compound	symmetry	case	experiment	functional	remark	result
ordered Sn0.25Si0.75O2	C2/m	-	-	DFT (PBEsol)	-	length of lattice vector a 8.576 Å; b-axis lattice constant 5.681 Å; lattice parameter c 4.359 Å; density 5.177 g/cm^3; average nearest-neighbour interatomic distance 1.808 Å; β (conventional cell) 91.63 deg
L12 AuCu3	Pm-3m	at 12 GPa	-	DFT (r2SCAN)	-	average DOS within approximately ±0.2 eV of the Fermi level 0.231 states/eV per atom
ordered W0.25Mo0.75Te2	Pmm2	-	-	rev-vdW-DF2	-	volume 26 Å^3/atom
In4Ga3AlN8	Pm	-	-	GFN1-xTB (tight binding)	-	volume 15 Å^3/atom
B3 aluminum antimonide	-	-	electronic permittivity 10.2 (cubic), refractive index 3.4 (zincblende, at 785 nm)	DFT (PBE)	doubtful	average high-frequency dielectric constant 12.16; static refractive index n(0) averaged over directions 3.487
zirconium(IV) chloride	P2/c	+3.6% [001]/[010] shear strain	-	PBE+D3(BJ)	-	strain energy 1.129 meV/atom; shear stress 0.381 GPa
TiSn3S3Se5	P3m1	-	-	DFT (r2SCAN)	-	directionally averaged hole effective mass (harmonic mean) 0.908 m₀
Eu2Co3Ni9As7	P-6	-	-	PBE+U	-	volume 14 Å^3/atom
Au2PbP2	Cmcm	+1.5% biaxial strain in the (010) plane	unstrained Au2PbP2 (Cmcm): volume 20.64 Å³/atom (diffraction)	DFT (PBE)	-	volume 22 Å^3/atom
CdAuP3	C2/m	biaxially strained by -3% in the (010) plane, cell otherwise fixed	-	SevenNet-0 (machine-learned potential)	-	strain energy 15.82 meV/atom; direction-averaged in-plane stress σip (positive for tension) -4.575 GPa
NiGe	P63/mmc	-	NiGe (Pnma): volume 13.40 Å³/atom (diffraction)	DFT (PBEsol)	-	volume 14 Å^3/atom
T′-phase lanthanum cuprate	-	-	-	DFT (r2SCAN)	doubtful	average DOS within approximately ±0.2 eV of the Fermi level 0.107 states/eV per atom
GaB2N3	Imm2	biaxially strained by +1.6% in the (001) plane, cell otherwise fixed	-	GW (G0W0 from PBEsol)	-	calculated band-gap energy 4.3 eV
CuTlF4	R-3m	-	-	DFT (PBEsol)	-	length of lattice vector a 4.013 Å; lattice parameter c 16.65 Å; density 7.375 g/cm^3; average nearest-neighbour interatomic distance 2.099 Å
NiCu2	Fm-3m	-	-	DFT (PBEsol)	-	formation energy 0.5 eV atom⁻¹
B4 magnesia	-	cell parameters taken from ZnO	unstrained MgO (rocksalt, Fm-3m): highest zone-centre phonon 396 cm⁻¹ (single crystal, 300 K, infrared spectroscopic ellipsometry)	DFT (PBEsol)	without LO-TO splitting	highest Γ-point phonon frequency 532 cm-1